With r2SCAN meta-GGA, we obtain for tetragonal Mn2Fe3PtNi4 (space group P4mm) a magnetization M of 1.98 μB per atom.

Calculations on cubic Mn3PdN (space group Pm-3m) (using the Mn3NiN cell parameters) with DFT-LDA yield a magnetization M of 0.00 μB per atom.

With PET-OMat-S (machine-learned potential), we obtain for rhombohedral NaGeI3 (space group R3m) a heat of formation of -0.74 eV/atom.

Calculations on a two-dimensional structure of TiOCl (isotropic in-plane strain of +2.4%) with GGA-PBEsol yield an average nearest-neighbor distance of 2.167 Å, a separation of the outermost nuclei along the surface normal of 4.821 Å, a shortest Cl nearest-neighbour distance of 2.420 Å and a largest Cl–ligand distance in the first coordination shell of 2.420 Å.

With PBE+U, we obtain for trigonal Li3TlCr2F12 (space group P-3) a V/N of 12.1 A^3/atom.

Calculations on monoclinic MgHfO3 (space group Cm) with GGA-PBE yield a density of 7.548 g cm⁻³, an average nearest-neighbor distance of 2.053 Å, a length of lattice vector a of 12.96 Å, a length of lattice vector b of 3.198 Å, a c lattice constant of 5.329 Å and a lattice angle β of the conventional cell of 91.99 deg.

Calculations on cubic ordered Ba0.75Sr0.25Te (space group Pm-3m) (uniaxial strain ε = -2% along [110]) with GGA-PBEsol yield a V/N of 40.2 A^3/atom.

With PBE+D3(BJ), we obtain for rock-salt ScSe (space group Fm-3m) a V/N of 19.7 A^3/atom. Measurements on it find a volume of 20.09 Å³/atom (diffraction).

Calculations on a two-dimensional structure of GaN with GGA-PBE yield a conduction-band effective mass of 0.24 m0.

With GGA-PBEsol, we obtain for trigonal Cu2AuIn2 (space group P3m1) (using the Ni2AuIn2 cell parameters) a density of electronic states g(E) within roughly 0.2 eV on either side of the Fermi level of 0.242 states/eV per atom.

With LAK, we obtain for cubic ordered Si0.5Sn0.5 (space group F-43m) a V/N of 28.4 A^3/atom.

Calculations on monoclinic SnPtS4 (space group P2/m) ((001) biaxial strain, ε = -2.25%) with PBE+D3(BJ) yield a length of lattice vector a of 5.181 Å, a length of lattice vector b of 3.547 Å, a c lattice constant of 6.316 Å, a density of 6.326 g cm⁻³, an average nearest-neighbor distance of 2.422 Å and a shortest Sn nearest-neighbour distance of 2.553 Å.

Calculations on tetragonal AlTiNbO6 (space group P4_2nm) (uniaxial strain ε = +1% along [110]) with GGA-PBEsol yield a length of lattice vector a of 4.601 Å, a c lattice constant of 8.811 Å, a density of 4.696 g cm⁻³, an average nearest-neighbor distance of 1.926 Å, a shortest O nearest-neighbour distance of 1.895 Å and a largest O–ligand distance in the first coordination shell of 2.012 Å.

With GGA-PBEsol, we obtain for tetragonal CuZnO2 (space group P-4m2) a density of electronic states g(E) within roughly 0.2 eV on either side of the Fermi level of 0.593 states/eV per atom.

With GGA-PBEsol, we obtain for Ti3W3C5 (space group Cm) a shortest C nearest-neighbour distance of 2.022 Å and a largest C–ligand distance in the first coordination shell of 2.190 Å.

Calculations on monoclinic Mn3GeO4 (space group Cm) (under uniaxial strain of +2% in the [010] direction, other dimensions fixed) with rev-vdW-DF2 yield an average nearest-neighbor distance of 2.050 Å, a shortest Ge nearest-neighbour distance of 1.885 Å and a largest Ge–ligand distance in the first coordination shell of 1.885 Å.

With vdW-DF-C09, we obtain for monoclinic CoNi3Si8 (space group C2/m) (+2% biaxial strain in (100), no Poisson relaxation) a density of electronic states g(E) within roughly 0.4 eV on either side of the Fermi level of 0.233 states/eV per atom, a strain energy per atom of 11.39 meV atom⁻¹ and an avg. in-plane stress (+ = tension) of 6.591 GPa.

With GGA-PBEsol, we obtain for rock-salt YSe (space group Fm-3m) a length of lattice vector a of 5.684 Å, a density of 6.072 g cm⁻³, an average nearest-neighbor distance of 2.842 Å, a shortest Y nearest-neighbour distance of 2.842 Å and a largest Y–ligand distance in the first coordination shell of 2.842 Å. Experimentally, it has a = 5.71 Å (rock-salt).

Calculations on hexagonal FeSb (space group P6_3/mmc) (AFM stacking of FM (10-10) layers) with GGA-PBE yield a density of electronic states g(E) within roughly 0.4 eV on either side of the Fermi level of 0.883 states/eV per atom, a maximum local spin moment of 1.659 μB and an energy difference E − E(FM start) of -40.56 meV per Fe atom.

With GGA-PBEsol, we obtain for Na3Cl2Br (space group P-6m2) (-3% biaxial strain in the (0001) plane) a length of lattice vector a of 3.825 Å, a c lattice constant of 10.65 Å, a density of 2.704 g cm⁻³, an average nearest-neighbor distance of 2.810 Å, a shortest Cl nearest-neighbour distance of 2.785 Å and a largest Cl–ligand distance in the first coordination shell of 2.830 Å.

With HSE06@PBE, we obtain for orthorhombic AlB7N8 (space group Amm2) a calculated band gap Eg of 4.60 eV.

With SevenNet-0+D3(BJ) (machine-learned potential), we obtain for Sc2AlN3 (space group I4/mmm) (+2% uniaxial strain along [110]) (remark: without LO-TO splitting) an ω_max(Γ) of 723 cm^-1.

Calculations on orthorhombic ordered NiGe0.5Si0.5 (space group Pmc2_1) with PET-OMat-S (machine-learned potential) yield a V/N of 12.9 A^3/atom.

Calculations on trigonal HfMoCN (space group P3m1) ((0001) biaxial strain, ε = -2%) with PET-OMat-S (machine-learned potential) yield a V/N of 10.9 A^3/atom.

Calculations on antifluorite Li2S ((001) biaxial strain, ε = +2%) with GGA-PBEsol yield a strain energy per atom of 3.539 meV atom⁻¹ and an avg. in-plane stress (+ = tension) of 1.831 GPa.

Calculations on Ni4InSi (space group P-6m2) with GGA-PBE yield a heat of formation of -0.17 eV/atom.

Calculations on Ta3Sb (space group Pm-3n) with GGA-PBE yield a density of 14.85 g cm⁻³, an average nearest-neighbor distance of 2.727 Å, a length of lattice vector a of 5.297 Å and an avg. NN distance at the Ta site (14 neighbors) of 3.078 Å. When it is measured, a = 5.274 Å (295 K, powder XRD).

With optB88-vdW, we obtain for tetragonal LuNi2Si2 (space group I4/mmm) a V/N of 14.6 A^3/atom.

Calculations on trigonal AlB5N6 (space group P31m) with GFN1-xTB (tight binding) yield a V/N of 6.7 A^3/atom.

With MACE-MPA-0+D3(BJ) (machine-learned potential), we obtain for monoclinic Rb2GeS3 (space group C2/m) ((100) biaxial strain, ε = +1%) a strain energy per atom of 0.686 meV atom⁻¹ and an avg. in-plane stress (+ = tension) of 0.353 GPa.

With GGA-PBE, we obtain for monoclinic Ga2AlPAs2 (space group Pm) a directional harmonic mean hole mass ⟨1/mh*⟩⁻¹ of 0.158 m0, a modulus of rigidity (Hill average) of 43.40 GPa, a Hill Young's modulus EH of 107.4 GPa, a Poisson's ratio νH in the Hill approximation of 0.237 and a Vickers hardness predicted by an empirical model of 6.553 GPa.

With DFT-LDA, we obtain for monoclinic TiSn3S4Se4 (space group C2/m) ((010) biaxial strain, ε = +3%) a V/N of 24.1 A^3/atom.